Simulation summary

ordered Mg₀.₇₅Zn₀.₂₅Po in #215 by r²SCAN+rVV10 => cell volume per atom 35.0 Å^3/atom
Ni6RhIr in P-6m2 by DFT (r2SCAN) => cell volume per atom 11.6 Å^3/atom
WCo2Ir in Ama2 by DFT (r2SCAN) => cell volume per atom 12.7 Å^3/atom
As1 O12 Y6 in #148 by DFT (r2SCAN) => cell volume per atom 13.1 Å^3/atom
C2H5CdN3O5S in P-1 by r²SCAN+rVV10 => cell volume per atom 11.0 Å^3/atom [experiment: volume 11.24 Å³/atom (291 K, diffraction)]
Ce1 Na4 S8 Tb3 in #166 by DFT (r2SCAN) => cell volume per atom 23.4 Å^3/atom
Ba1 S3 U1 in #74 by r²SCAN+rVV10 => cell volume per atom 28.2 Å^3/atom [experiment: Ba1 S3 U1 (Pnma): volume 27.70 Å³/atom (100 K, diffraction)]
C4H6CdClN3O3S in P-1 by r²SCAN+rVV10 => cell volume per atom 10.5 Å^3/atom [experiment: volume 10.72 Å³/atom (100 K, diffraction)]